Calculated properties

TiC (P-6m2) by SCAN → volume 10.7 Å³ per atom; vs experimental value: TiC (Fm-3m): volume 10.13 Å³/atom (diffraction)
TiCu3Al8 (C222) by DFT-HSE06 → calculated bandgap energy 0.00 eV
Au5In2Bi2 (No. 164) by WC → electronic density of states near the Fermi level (within about 0.2 eV) 0.426 states/eV per atom
MgZn2F6 (No. 162) by DFT-PBEsol → unit cell dimension a 5.108 Å, lattice parameter c 4.454 Å, D_calc 4.440 g/cm³, average nearest-neighbor distance 2.027 Å
LaCoSb (No. 109) by r²SCAN+rVV10 → volume 23.4 Å³ per atom
Ta3TiC2Pb2 (No. 156) by PET-OMat-S (machine-learned potential) → Hill-averaged shear modulus GH 56.26 GPa, E_Hill 147.6 GPa, elastic modulus C11 218.6 GPa, elastic modulus C12 82.50 GPa, elastic modulus C13 100.8 GPa, elastic modulus C33 175.1 GPa
Sc2Cr2CSi2 (C2/m), +3% uniaxial strain along [001] by DFT-r2SCAN → calculated bandgap energy 0.00 eV
CuScSeTe (No. 160) by DFT (LDA) (remark: doubtful: the gap is so narrow that the bands may be crossed or inverted) → calculated bandgap energy 0.07 eV
Cs3SbO4 (Imm2) by DFT-r2SCAN (remark: doubtful) → directionally averaged hole effective mass (harmonic mean) 4.239 m₀
Ta2Ru4CoNi (P4/mmm), -2% uniaxial strain along [001] by DFT-PBEsol (remark: doubtful) → strain energy per atom 3.163 meV/atom
Ca2In (No. 63), under an applied pressure of 4.5 GPa by PBEsol+D3(BJ) (remark: doubtful: the cell's symmetry or starting geometry may have kept it from a lower structure) → electronic density of states near the Fermi level (within about 0.2 eV) 0.685 states/eV per atom
CaPbTe2 (P4/mmm), on the lattice of CaSnTe2 by DFT-PBEsol → elastic modulus C33 119.8 GPa, elastic modulus C44 12.69 GPa, polycrystalline Poisson's ratio ν (Hill average) 0.280, longitudinal acoustic velocity (polycrystalline average) 3.560 km s⁻¹, transverse acoustic velocity vT in polycrystalline form 1.968 km s⁻¹, Debye temperature from elastic constants 206.8 K
Ba2Cu3O5 (Immm) by DFT-r2SCAN → unit cell dimension a 3.779 Å, lattice constant b 3.981 Å, lattice parameter c 18.34 Å, D_calc 6.563 g/cm³, average nearest-neighbor distance 2.111 Å
BaSrTiS4 (No. 11) by DFT-r2SCAN → ΔHf -2.10 eV atom⁻¹
AgAuAl (No. 65) by EAM (force field) (remark: doubtful: it relaxed to a cell whose proportions differ from the given one's by over 8%) → E − E(Fmm2 ordering) -10.62 meV/atom
TaMo3 (Immm) by BEEF-vdW (remark: doubtful: it includes the strain energy of another functional's geometry) → ΔHf -0.12 eV atom⁻¹